DFT results

Pb2FePuO8 [Cmmm] by DFT (r2SCAN) → calculated minimum vertical gap between the valence and conduction bands 0.87 eV, calculated Eg^SOC 0.88 eV
TlAsBr4 [C2/c] by hybrid DFT (HSE06) → calculated minimum vertical gap between the valence and conduction bands 2.88 eV, calculated Eg^SOC 2.67 eV, calculated smallest direct gap including spin–orbit coupling (SOC) 2.78 eV
Cs2Mn3Br8 [C2/m] by hybrid DFT (HSE06) → calculated minimum vertical gap between the valence and conduction bands 4.42 eV
Li2PbSiSe4 [Cm] by hybrid DFT (HSE06) → calculated minimum vertical gap between the valence and conduction bands 2.54 eV, calculated Eg^SOC 1.69 eV, calculated smallest direct gap including spin–orbit coupling (SOC) 1.76 eV
Rb2KIrBr6 [Fm-3m] by hybrid DFT (HSE06) → calculated minimum vertical gap between the valence and conduction bands 3.06 eV, calculated Eg^SOC 2.84 eV, calculated smallest direct gap including spin–orbit coupling (SOC) 2.84 eV
MnGe2F6 [P21/c] by hybrid DFT (HSE06) → calculated minimum vertical gap between the valence and conduction bands 5.20 eV
C4H12N2O8P2Zn2 [P-1] by hybrid DFT (HSE06) → calculated minimum vertical gap between the valence and conduction bands 6.17 eV, calculated Eg^SOC 6.17 eV
C13H16ClN3O2S [P-1] by hybrid DFT (HSE06) → calculated minimum vertical gap between the valence and conduction bands 4.24 eV, calculated Eg^SOC 4.16 eV
Na3Li(NO3)4 [R32] by hybrid DFT (HSE06) → calculated minimum vertical gap between the valence and conduction bands 5.06 eV, calculated Eg^SOC 5.02 eV
monoclinic double perovskite Sr2YNbO6 by GW (G0W0 from r2SCAN) → calculated minimum vertical gap between the valence and conduction bands 5.44 eV, quasiparticle weight at the valence band maximum 0.76, quasiparticle renormalization factor Z at the CBM 0.80, calculated Eg^SOC 5.41 eV, calculated smallest direct gap including spin–orbit coupling (SOC) 5.43 eV [experiment: band gap 3.9 eV (powder, diffuse reflectance)]
AgZn2F5 [Cmcm] by hybrid DFT (HSE06) → calculated minimum vertical gap between the valence and conduction bands 3.42 eV, calculated Eg^SOC 3.37 eV
CuTeCl6 [C2] by hybrid DFT (HSE06) → calculated minimum vertical gap between the valence and conduction bands 2.11 eV, calculated Eg^SOC 2.05 eV
CaAlPO [Pmc21] by DFT (r2SCAN) → calculated minimum vertical gap between the valence and conduction bands 2.62 eV
Ba2ZnB2S6 [C2/m] by hybrid DFT (HSE06) → calculated minimum vertical gap between the valence and conduction bands 2.10 eV, calculated Eg^SOC 2.06 eV
Cs3GeS3 [C2/m] by r2SCAN+rVV10 → calculated minimum vertical gap between the valence and conduction bands 2.61 eV
LiMoSiO4 [Cmcm] by r2SCAN+U → calculated minimum vertical gap between the valence and conduction bands 3.69 eV